## AlRu<sub>3</sub>Si<sub>2</sub> (Pmma, orthorhombic)
r²SCAN results
formation energy: -0.7 eV/atom

## (114) D023-Ga<sub>3</sub>Zr surface (I4/mmm, tetragonal)
DFT-LDA results
workfunction: 4.4 eV

## In<sub>3</sub>Mg<sub>2</sub>Pd<sub>3</sub> (P6<sub>3</sub>/mcm, hexagonal)
r²SCAN results
a* minus b* in the CIE L*a*b* colour space: -2.4

## Li<sub>3</sub>Nb<sub>4</sub>O<sub>12</sub>V (P1, triclinic)
r²SCAN results
cell volume per atom: 11 A^3/atom

## TlGaTe2 (I4/mcm)
r²SCAN results
density: 6.92 g/cm^3
energy relative to the most stable decomposition products: -68 meV/atom
cohesive energy of the solid: 2.82 eV/atom

## CdO<sub>3</sub>Se (Pnma, orthorhombic)
r2SCAN+rVV10 results
density: 5.94 g/cm^3
energy relative to the most stable decomposition products: -69 meV/atom
cohesive energy of the solid: 3.69 eV/atom

## B<sub>6</sub>Co<sub>20</sub>V<sub>3</sub> (Fm-3m, cubic)
r²SCAN results
formation energy: -0.2 eV/atom

## (010) Al<sub>10</sub>CaIr<sub>2</sub> surface (Cmcm, orthorhombic)
r²SCAN results
workfunction: 4.6 eV

## (221) AuCu3-type Sn<sub>3</sub>Th surface
r2SCAN+rVV10 results
E<sub>surf</sub>: 0.9 J/m2

## AgMg2GaS4 (I-42m), (211) surface
r²SCAN results
E<sub>surf</sub>: 0.7 J/m2

## wurtzite ZnTe (P63mc)
r2SCAN's bands fitted to HSE06's (with spin-orbit coupling) results
HSE06 band gap of the underlying bands, including spin–orbit coupling: 1.87 eV

## Mg5ZnN4 (Pmmn), (201) surface
r²SCAN results
E<sub>surf</sub>: 1.1 J/m2

## Hg<sub>2</sub>O<sub>5</sub>Re (P-1, triclinic)
G0W0 with spin-orbit coupling results
calculated energy band gap: 2.9 eV

## Ba<sub>2</sub>LiRh (R3m, rhombohedral)
phonons alone in r2SCAN, at 300 K results
electron λ<sub>mfp</sub> (300 K, r2SCAN, any SOC correction applied): 9.9 nm
resistivity due to phonon scattering at 300 K, calculated with the r2SCAN functional and any correction for spin-orbit interaction: 51.60 μΩ cm

## 3C-CGe
TASK results
calculated energy band gap: 2.2 eV

## K<sub>2</sub>O<sub>3</sub>Te (P-3, trigonal)
r2SCANh results
cell volume per atom: 20 A^3/atom
experiment: volume = 20.11 Å³/atom (diffraction)

## AlI₃Cl₄ (Pmn2₁), (1 0 2)-oriented surface
r2SCAN+rVV10 results
remark: may be polar
E<sub>surf</sub>: 0.2 J/m2

## ordered Mg<sub>0.5</sub>Hg<sub>0.25</sub>Zn<sub>0.25</sub>S (Pmn2<sub>1</sub>, orthorhombic)
r²SCAN results
density: 4.06 g/cm^3
energy relative to the most stable decomposition products: 27 meV/atom
cohesive energy of the solid: 3.26 eV/atom

## Sn2O3 (R-3)
Boltzmann equation in r2SCAN+rVV10 results
fraction of the phonon thermal conductivity carried by interband tunneling at 300 K (r2SCAN BTE): 1.00 %
mode-averaged phonon linewidth normalized by frequency at 300 K in r2SCAN with van der Waals corrections: 1.1 %
average lattice thermal conductivity at 300 K from the Boltzmann transport equation with r2SCAN: 19.53 W/m-K

## anti-bixbyite Mg<sub>3</sub>P<sub>2</sub>
HSE results
calculated energy band gap: 2.2 eV
experiment: band gap = 1.6 eV (approximate value)

## As<sub>3</sub>Ba<sub>7</sub> (P6<sub>3</sub>mc, hexagonal)
r²SCAN results
density: 4.53 g/cm^3
energy relative to the most stable decomposition products: 13 meV/atom
cohesive energy of the solid: 3.29 eV/atom
electronic DOS g(E<sub>F</sub>): 0.16 per eV per atom

## (01-15) TeTh<sub>2</sub>Zn<sub>2</sub> surface (R-3m, rhombohedral)
r2SCAN+rVV10 results
E<sub>surf</sub>: 1.2 J/m2

## Ag2InGaS4 (I-4), temperature: 300, mass of: Ag, mass: 63.5
Boltzmann equation in r2SCAN, with Ag's mass set to 63.5 results
wave-like tunneling fraction of the lattice thermal conductivity at 300 K from the Boltzmann transport equation in r2SCAN with the mass of one element altered: 11.83 %
four-phonon contribution to the total scattering rate of heat-carrying phonons at 300 K with one element's mass modified (BTE, r2SCAN): 33.7 %
Λ<sub>50</sub> at 300 K (phonon BTE, r2SCAN, mass of one element changed): 23.6 nm
a-axis lattice thermal conductivity κ<sub>lat</sub> at 300 K with mass substitution on one element (r2SCAN, phonon BTE): 1.15 W/m-K
phonon thermal conductivity along the b axis at T = 300 K from r²SCAN Boltzmann transport calculations with the mass of one atomic species modified: 1.15 W/m-K
r²SCAN Boltzmann transport lattice thermal conductivity κ<sub>lat</sub> along c at 300 K with an artificial mass for one element: 1.12 W/m-K

## stannite-type Cu<sub>2</sub>SiTe<sub>4</sub>Zn, temperature: 300
r²SCAN results
r2SCAN Boltzmann-transport lattice thermal conductivity κ<sub>l</sub> along the best-conducting direction at 300 K: 9.25 W/m-K
average lattice thermal conductivity κ<sub>L</sub> at 300 K without isotope scattering (Boltzmann transport equation, r2SCAN): 8.83 W/m-K
four-phonon scattering fraction for heat-carrying modes at 300 K from the Boltzmann transport equation with r2SCAN: 15.3 %
MFP below which phonons contribute 50% of κ<sub>lat</sub> at 300 K (r²SCAN, BTE): 142.9 nm
a-axis lattice thermal conductivity at 300 K (r2SCAN, phonon BTE): 9.25 W/m-K
κ<sub>ph</sub>(300 K) parallel to b from the Peierls–Boltzmann equation at the r²SCAN level: 9.25 W/m-K

## LiO<sub>3</sub>Sb (R-3, rhombohedral)
optB86b-vdW results
density: 5.12 g/cm^3
energy relative to the most stable decomposition products: 23 meV/atom

## K2Ag5In4 (Fmmm)
r²SCAN results
average interband ε<sub>2</sub> from 800 to 2500 nm: 30.4
average C<sub>abs</sub>/V of a small sphere in water (λ = 700–1350 nm): 5.0 μm² per μm³
average C<sub>abs</sub>/V of a small sphere in water (λ = 400–700 nm): 20.6 μm² per μm³

## Be<sub>2</sub>N<sub>3</sub>P (Cmc2<sub>1</sub>, orthorhombic)
r²SCAN results
remark: without LO-TO splitting
ω<sub>max</sub>(Γ): 1026 1/cm

## (210) CaCu<sub>4</sub>In surface (F-43m, cubic)
GGA-PBEsol results
E<sub>surf</sub>: 1.4 J/m2

## CsO<sub>6</sub>SbTe (Imma, orthorhombic)
r²SCAN results
bulk modulus K: 131 GPa

## perovskite CaO<sub>3</sub>Sn
r2SCANh results
magnetization M: 0.0 μB per atom

## Ti8C4N3 (C2/m), gap: HSE06, wavelength: 365, period: 100, width: 30, height: 150
Meep, on PBEsol results
wire grid polarizer contrast ratio at 365 nm: 32.9 dB
365 nm transmittance as a wire-grid polarizer: 64 %

## Ru<sub>3</sub>Sn<sub>7</sub> (Im-3m, cubic)
r²SCAN results
bulk modulus K: 120 GPa
experiment: bulk modulus = 118.1 GPa (powder, synchrotron X-ray diffraction in a diamond anvil cell below 8 GPa)